First-principles data

In experiments on CaWO4 (I41/a), the bulk modulus is 74 GPa (scheelite, powder, ADXRD in diamond-anvil cell). We ran HSE06+D3 on scheelite CaWO4 and found that its incompressibility is 86 GPa.
In experiments on SiS2 (Ibam), the volume is 24.65 Å³/atom (diffraction). When orthorhombic SiS2 is calculated with MS2, the cell volume per atom is 28.4 Å³/atom.
As measured, Cr2O3 (R-3c) has a formation enthalpy of -1134.7 kJ/mol (corundum, 298 K). When Cr2O3 (R-3c, no. 167) is calculated with PBE+U, the formation energy per atom is -2.34 eV atom⁻¹.
Experimentally, LuCo3B2 (P6/mmm) has a = 4.959, c = 3.035 Å (diffraction). When LuCo3B2 (P6/mmm, no. 191) is calculated with AM05, the a is 4.875 angstrom and the c is 2.992 angstrom.
When NdGaO3 (Pnma) is measured, the volume is 11.44 Å³/atom (diffraction). When orthorhombic NdGaO3 is calculated with RPBE, the cell volume per atom is 12.3 Å³/atom.
We ran r2SCAN+D4 on alpha-Na2IrO3 and found that its formation energy per atom is -1.39 eV atom⁻¹.
When 1T-VSe2 (P-3m1) is calculated with LAK, the m_spin(V) is 1.34 μB.
When YbB6 (Pm-3m) is measured, the Debye temperature is 763 K. When YbB6 (Pm-3m, no. 221) is calculated with B3LYP, the Debye temperature TD is 630 K.
When SrMn2As2 (P-3m1, no. 164) is calculated with r2SCANh, the calculated E_gap is 1.11 eV.
Measurements on Li4GeS4 (Pnma) find a band gap of 4.13 eV (orthorhombic). We ran G0W0@PBE on Li4GeS4 (Pnma) (on the r2SCAN structure) and found that its calculated lowest direct bandgap is 4.36 eV.
In experiments on AlTi4N3 (P63/mmc), the bulk modulus is 185 GPa (sound velocities). When 413 MAX phase AlTi4N3 is calculated with DFT (LDA), the incompressibility is 225 GPa.
We ran LAK on BiTeI (P3m1, no. 156) and found that its cell volume per atom is 42.3 Å³/atom.
In experiments on VOCl (Pmmn), the volume is 16.44 Å³/atom (diffraction). When VOCl (Pmmn, no. 59) is calculated with optB88-vdW, the cell volume per atom is 16.2 Å³/atom.
When Ce3Pd3Bi4 (I-43d, no. 220) is calculated with B3LYP, the m_spin(Ce) is 1.03 μB.
When Th3P4-type La3Se4 is calculated with r2SCAN+D4, the magnetic moment is 0.00 μB per atom.
Experiment gives HfB2 (P6/mmm) a shear modulus of 223 GPa (ceramic), a Young's modulus of 480 GPa (hexagonal) and a Poisson's ratio of 0.12 (polycrystal). We ran optB88-vdW on hexagonal HfB2 and found that its effective isotropic shear modulus μ is 234 GPa, its Young's modulus (isotropic average) is 536 GPa, its orientation-averaged Poisson's ratio is 0.146, its c11 is 584 GPa, its c12 is 72.8 GPa and its c13 is 130 GPa.
In experiments on Sc2Co (I4/mcm), a = 6.375, c = 5.616 Å (CuAl2 type). We ran optB88-vdW on Sc2Co (I4/mcm, no. 140) and found that its a is 6.241 angstrom and its c is 5.622 angstrom.
When BaMn2P2 (I4/mmm, no. 139) is calculated with DFT-HSE06, the c33 is 87.4 GPa, the c44 is 22.1 GPa and the c66 is 38.6 GPa.
In experiments on ZrZn2 (Fd-3m), the Debye temperature is 327 K (cubic Laves phase, MgCu2 type, polycrystal, calorimetric, at 0 K, zero field). We ran B3LYP on C15 ZrZn2 (Fd-3m) and found that its Debye temperature TD is 375 K.
We ran RPBE on alunite (KAl3(SO4)2(OH)6) and found that its longitudinal sound velocity is 5.57 km s⁻¹, its vT is 3.54 km s⁻¹ and its Debye temperature TD is 495 K.
In the lab, RuAs2 (Pnnm) shows a volume of 16.61 Å³/atom (diffraction). When marcasite-type RuAs2 (Pnnm, no. 58) is calculated with DFT-r2SCAN, the cell volume per atom is 16.9 Å³/atom.
As measured, ZnSnP2 (I-42d) has a formation enthalpy of -86.6 kJ/mol. We ran r2SCAN+D3 on chalcopyrite ZnSnP2 (I-42d) and found that its formation energy per atom is -0.27 eV atom⁻¹.
When Mg7Si4O14(OH)2 (C2, no. 5) is calculated with DFT-PBE (remark: in the model cell's axes, which needn't be the real crystal's), the c11 is 233 GPa, the c12 is 59.0 GPa, the c13 is 78.6 GPa, the c33 is 257 GPa, the c44 is 79.6 GPa and the c66 is 75.3 GPa.
We ran DFT-PBE on C15 LaRh2 (Fd-3m) and found that its magnetic moment is 0.00 μB per atom.